Computed values

When cubic Ca3AlN (space group Pm-3m) is calculated with r2SCAN (remark: without LO-TO splitting), the highest Γ-point phonon frequency is 293 1/cm. When tetragonal ScRuRh2B (space group P4/mmm) is calculated with MACE-MPA-0 (machine-learned potential) (remark: without LO-TO splitting), the highest Γ-point phonon frequency is 573 1/cm. We ran HSE06 on tetragonal CaLaRu2Sn2 (space group P4mm) (under biaxial strain of +3% in the (001) plane) (remark: without LO-TO splitting) and found that its highest Γ-point phonon frequency is 198 1/cm. We ran r2SCAN on tetragonal Ti4NiAg (space group P4/mmm) (lattice fixed to that of Ti4NiCu) (remark: without LO-TO splitting) and found that its highest Γ-point phonon frequency is 347 1/cm. When orthorhombic Cu2HgZrSe2Te2 (space group Fmm2) (under biaxial strain of +2% in the (100) plane) is calculated with PET-OMat-S (machine-learned potential) (remark: without LO-TO splitting), the highest Γ-point phonon frequency is 237 1/cm. We ran r2SCAN on hexagonal ZnS (space group P63mc) (+3% biaxial strain in (0001), no Poisson relaxation) (remark: without LO-TO splitting) and found that its highest Γ-point phonon frequency is 325 1/cm. Experiment gives unstrained ZnS (F-43m) a highest zone-centre phonon of 278 cm⁻¹ (at 16 K, by Raman scattering). When SrCaSb (space group I4/mmm) (at 4 GPa) is calculated with PBEsol (remark: without LO-TO splitting), the highest Γ-point phonon frequency is 231 1/cm. When rhombohedral GeBiTe3 (space group R-3) (lattice fixed to that of SiBiTe3) is calculated with r²SCAN+D3(BJ) (remark: without LO-TO splitting), the highest Γ-point phonon frequency is 289 1/cm.